rhombohedral K₂TaNbO₆ [R3m, no. 160] was studied in RPBE, where its calculated energy gap equals 2.29 eV. In experiments on KTa0.5Nb0.5O3 (alloy), the band gap is 3.6 eV. rutile HfO₂ (under biaxial strain of +2.4% in the (001) plane) was studied in GGA-PBE, where its min. optical phonon freq. at Γ (imag. as negative) equals 94.22 cm^-1 and its one-third of the trace of the high-frequency dielectric tensor equals 4.618. As measured, unstrained HfO2 (phase not stated) has an electronic permittivity of 4 (refractive index squared). monoclinic AgCuAl₃ [P2/m, no. 10] (+1% uniaxial deformation along [100], cell otherwise fixed) was studied in PET-OMat-S (machine-learned potential), where its E_strain equals 0.637 meV/atom and its uniaxial normal stress (compression negative) equals 1.234 GPa. Within DFT-LDA, monoclinic HfZrN₂ [C2/m, no. 12] is found to have a DOS near EF (about ±0.2 eV) of 0.307 states/eV per atom. Within RPBE+U, cubic LiScCo₄Se₈ [F4̄3m, no. 216] is found to have an average volume per atom of 20.6 Å³ per atom. monoclinic CoZnO₂ [Cm, no. 8] was studied in GGA-PBE, where its max. atomic spin moment ms equals 2.378 Bohr magnetons. CdCl2-type NiCl₂ was studied in vdW-DF-C09, where its hole conductivity effective mass (directional harmonic mean) equals 1.202 mₑ and its max. atomic spin moment ms equals 1.421 Bohr magnetons. In experiments on it, the ordered moment is 2.11 μB (for Ni). Within PET-OMAD-S (machine-learned potential), B4 MgS (initial structure: wurtzite) is found to have an energy relative to the P63mc phase of -5.31 meV/atom. Within GGA-PBE, orthorhombic In₄P₂BiSb [Pmm2, no. 25] is found to have an average volume per atom of 31.9 Å³ per atom. Within GGA-PBE, trigonal RuCo [P3̄m1, no. 164] is found to have an unscreened plasma frequency along c of 6.549 eV, a directionally averaged resistivity–mean free path product of 5.570 10⁻¹⁶ Ω m², a basal-plane ρλ of 5.975 10⁻¹⁶ Ω m² and a ρ0λ along c of 4.906 10⁻¹⁶ Ω m². rhombohedral SnSi₇C₈ [R3m, no. 160] was studied in rSCAN, where its hole conductivity effective mass (directional harmonic mean) equals 0.606 mₑ. orthorhombic V₄Ni₂O₉F₃ [Amm2, no. 38] was studied in PBE+U, where its a equals 9.172 angstrom, its lattice parameter b equals 6.200 angstrom and its lattice parameter c equals 6.932 angstrom. Within GGA-PBE, NaCl-type CdS is found to have a polycrystalline Poisson's ratio ν (Hill average) of 0.298, a polycrystalline longitudinal elastic wave velocity vl of 4.513 km s⁻¹, a S-wave velocity of the polycrystalline material of 2.422 km s⁻¹ and a Debye temperature from elastic constants of 292.6 K. Experimentally, CdS (hexagonal, P63mc) has a Poisson's ratio of 0.38 (293 K, polycrystal average from single-crystal data). Experimentally, CdS (wurtzite, P63mc) has a longitudinal speed of sound of 4.24 km/s, a transverse speed of sound of 1.84 km/s and a Debye temperature of 219 K (0 K). hexagonal MnVN₂Br₂ [P6̄m2, no. 187] (under biaxial strain of +0.75% in the (0001) plane) was studied in rev-vdW-DF2, where its a equals 3.340 angstrom, its lattice parameter c equals 10.79 angstrom, its calculated density equals 4.680 g/cm^3, its mean NN distance equals 2.130 angstrom, its minimum distance from Br to its nearest neighbors equals 2.610 angstrom and its d_max from Br to its first coordination shell equals 2.610 angstrom. Within GGA-PBE, cubic Cs₂AgSbBr₆ is found to have a bulk modulus K of 21 GPa. Within PBE+D3(BJ), 2H-SnS2 [P-3m1] (-3.6% biaxial strain in the (0001) plane) is found to have an average volume per atom of 21.5 Å³ per atom.